Calculated properties

TaNbMn in Imma
functional: r2SCAN
remark: doubtful: it includes the strain energy of another functional's geometry
formation energy from the elements: 0.1 eV atom⁻¹

TlF in P63/mmc
functional: r²SCAN+rVV10
volume: 25 A^3/atom
experiment: TlF (Pma2): volume 21.63 Å³/atom (diffraction)

ZrW2CrN2 in P4mm
functional: r²SCAN+rVV10
N(E) within ~0.2 eV of E_F: 0.355 states/eV per atom

SrNiS3 in P63/mmc
functional: MS2
N(E) within ~0.2 eV of E_F: 0.182 states/eV per atom

W3Cr3C2N4 in P3m1, on the lattice of Nb3Cr3C2N4
functional: HSE12s
max. atomic spin moment m_s: 2.753 μB

CrVZrN3 in P3m1, -0.75% biaxial strain in the (0001) plane
functional: PBEsol
E_strain: 1.661 meV atom⁻¹
⟨σ_∥⟩ (tension positive): -3.657 GPa

Ni2Fe2Co2Pd in Cm, R3m order with 0% unlike pairs
functional: WC
remark: doubtful: it includes the strain energy of another functional's geometry
relative energy vs. the Pm ordering with 46% heteroatomic pairs: -3.382 meV atom⁻¹

Mn8O in Fm-3m
functional: PBEsol
remark: doubtful
volume: 10 A^3/atom